Computed values

Calculations on orthorhombic K2Pd3Se4 (space group Fddd, no. 70) (temperature: 600, doping: 19) with r2SCAN yield a complexity factor with 10¹⁹ electrons per cm³ at 600 K of 3.3, a ratio of the best axis's peak power factor with electrons at 600 K to the worst axis's at that doping of 2.1, a complexity factor with 10¹⁹ holes per cm³ at 600 K of 0.9 and a ratio of the best axis's peak power factor with holes at 600 K to the worst axis's at that doping of 6.7.
Calculations on SnP3 (space group R-3m) with PBEsol yield a volume of 20.2 Å³/atom. Experiment gives it a volume of 20.65 Å³/atom (diffraction).
With r2SCAN, we obtain for Mn7PtN2 (space group P4/mmm) a density of 7.99 g/cm³, an energy above competing phases of 8 meV/atom, a cohesive energy of 4.27 eV/atom and a states at Fermi level of 0.50 per eV per atom.
With r2SCAN, we obtain for rhombohedral CuCrTe2 (space group R3m, no. 160) an energy of formation of -0.30 eV/atom.